{"compound": "PrNiC2", "space_group": "Amm2", "method": "GGA-PBEsol", "unit cell dimension a [angstrom]": 3.728, "unit cell dimension b [angstrom]": 4.507, "c [angstrom]": 5.975, "mass per unit volume [g/cm3]": 7.398, "mean distance to the closest neighbouring atom [angstrom]": 1.841, "lab value": "a = 3.824, b = 4.543, c = 6.145 Å (orthorhombic CeNiC2-type, 300 K, Amm2 setting, powder XRD, on the paper's own axes)"}